Calculated properties

We ran DFT-HSE06 on Ba3AlN3 in P63/m and found that its calculated minimum direct band gap is 1.230 eV.
When the (110) surface of ScNbO4 (scandium orthoniobate) in C2/m (11.1 Å film) is calculated with DFT-HSE06, the calculated minimum direct band gap is 5.193 eV. In the lab, ScNbO4 (P2/c) shows an optical gap of 4.8 eV (from a fit with excitons, not a Tauc plot, at room temperature, by diffuse reflectance, on a powder).
We ran DFT-r2SCAN on the (100) surface of RaAgSF in P4/nmm (8.6 Å film) and found that its calculated minimum direct band gap is 1.925 eV.
When the (100) surface of YZnSbO in P4/nmm (8.1 Å film) is calculated with DFT-r2SCAN, the calculated minimum direct band gap is 0.722 eV.